Calculated properties

crystal & space group & system & theory & remark & result & experimental value \\
\hline
MgZrO3 (magnesium zirconium trioxide) & R-3c & - & N12 & - & calculated lowest direct bandgap 4.280 eV & - \\
As2S2Se & R-3m & - & r2SCAN+D3(BJ) & - & calculated lowest direct bandgap 1.014 eV & - \\
LaAlP2O6 & R-3m & external pressure of 10 GPa & QSGW & doubtful: the k-points may have missed a band edge, or a crossing of bands & calculated lowest direct bandgap 6.381 eV & - \\
La4HF3Cl8 & Imm2 & external pressure of 0.5 GPa & HSE06+D3 & - & calculated lowest direct bandgap 5.570 eV & - \\
YScO3 & Pnma & -3% uniaxial strain along [001] & TASK & - & calculated lowest direct bandgap 5.868 eV & - \\
Ti2PdS6 & P-1 & - & HSE06+D3 & - & calculated lowest direct bandgap 1.303 eV & - \\
N-diniobium pentoxide & C2/m & -3.6% equibiaxial strain in (001) & HSE06 & - & calculated lowest direct bandgap 3.756 eV; ΔE vs. the undeformed cell 47.71 meV per atom; mean in-plane stress (negative in compression) -14.77 GPa & unstrained Nb2O5 (orthorhombic T-phase, Pbam): band gap = 3.42 eV (powder, UV-vis spectroscopy) \\
Ca2LaAuSe4 & Cmmm & - & HSE12s & - & calculated lowest direct bandgap 2.323 eV & - \\
SrCa2WN4 & Pmn2_1 & - & vdW-DF2 & - & calculated lowest direct bandgap 2.611 eV & - \\
CsCdCoH6 & P312 & external pressure of 3 GPa & r2SCAN & - & calculated lowest direct bandgap 2.331 eV & - \\
TeSbCl & P3m1 & - & DD-PBE0 & - & calculated lowest direct bandgap 1.481 eV & - \\
AgZrPO5 & C2/c & - & HSE06 & - & calculated lowest direct bandgap 4.705 eV & - \\
SrHfPb2O6 & P4mm & - & HSE06 & - & calculated lowest direct bandgap 2.945 eV & - \\
Ca2LaNbO6 & C2/m & - & GW (G₀W₀@r2SCAN) & - & calculated lowest direct bandgap 4.901 eV & - \\
NaBa2O6At & Fm-3m & [001] axis strained uniaxially by -1.2% & DSH & - & calculated lowest direct bandgap 4.469 eV & - \\
tetragonal scheelite BiVO4 & I41/a & +1.6% biaxial strain in the (001) plane, other dimensions held & PBEsol & - & calculated lowest direct bandgap 2.226 eV & - \\
In4Ga3P6Sb & R3m & - & HISS+SOC & - & calculated lowest direct bandgap 0.404 eV & - \\
CaSnN2 & P4/nmm & - & HSE06 & - & calculated lowest direct bandgap 2.276 eV; optical transition energy (median) 7.280 eV & CaSnN2 (R-3m): band gap = 2.3 eV (UV-vis diffuse reflectance) \\
CsHBr2 & I4/mcm & at the lattice parameters of TlHBr2 & SG4 & - & calculated lowest direct bandgap 5.130 eV & - \\
C6H5FN2 & P-1 & external pressure of 6 GPa & r2SCANh & - & calculated lowest direct bandgap 4.117 eV & - \\
C2H6Cl5SeTa & Cmc2_1 & - & PBEsol0+SOC & - & calculated lowest direct bandgap 3.902 eV & - \\
Kr & P63/mmc & - & HSEsol & - & calculated lowest direct bandgap 8.600 eV; harmonic mean of the directional hole effective masses 3.142 m_0 & Kr (solid, Fm-3m): band gap = 11.7 eV (20 K, optical absorption) \\
C6H8B2O4 & P-1 & biaxially strained by +2.4% in the (010) plane, cell otherwise fixed & GW (G₀W₀@r2SCAN) & - & calculated lowest direct bandgap 6.040 eV & - \\
PdGa2F8 & C2/m & at 1 GPa & SCAN0 & - & calculated lowest direct bandgap 4.015 eV & - \\